Calculated properties

DFT (r2SCAN) run on rhombohedral NbBiNa2O6 (space group R-3) finished: shear modulus = 37 GPa, Young's modulus = 96 GPa
HSEsol run on tetragonal CdCuLiGeS4 (space group I-4) finished: volume = 20 Å³ per atom
r²SCAN+U run on orthorhombic MnMg3O4 (space group Cmmm) finished: volume = 10 Å³ per atom
r²SCAN+rVV10 run on Pb4Bi5Te5 (space group Imm2) finished: bulk modulus = 39 GPa
a learned potential, on a structure that the potential relaxed and DFT didn't run on tetragonal MgRb2Br2Cl2 (space group I4/mmm) finished: volume by a learned potential, on a structure that it relaxed and DFT didn't = 31.46 Å³ per atom, formation energy by a learned potential, on a structure that it relaxed and DFT didn't = -2.059 eV per atom, energy above rivals by a learned potential, on a structure that it relaxed and DFT didn't = 68 meV per atom
DFT (r2SCAN) run on α-magnesium sesquicarbide finished: bulk modulus = 96 GPa [measured: Mg2C3 (C2/m): bulk modulus = 103 GPa (powder, X-ray diffraction in a diamond anvil cell)]
DFT-PBEsol run on AuTi2C MAX phase finished: net magnetic moment = 0.0 μB per atom
DFT (r2SCAN) run on tetragonal ScTh2La (space group P4/mmm) finished: net magnetic moment = 0.0 μB per atom